compound; space group; case; experiment; functional; remark; highest Γ-point phonon frequency [1/cm]
Zr2RuIn; P4/mmm; on the lattice of Zr2FeIn; -; PET-OMat-S (machine-learned potential); without LO-TO splitting; 220
Be2MgHgSe4; I-4; -; -; r²SCAN; without LO-TO splitting; 496
ceria (CeO2); Fm-3m, No. 225; -; highest zone-centre phonon = 465 cm⁻¹ (fluorite); PET-OMat-S+D3(BJ) (machine-learned potential); without LO-TO splitting; 429
AlBSb2; P-4m2, No. 115; -; -; PET-OMat-S (machine-learned potential); without LO-TO splitting; 518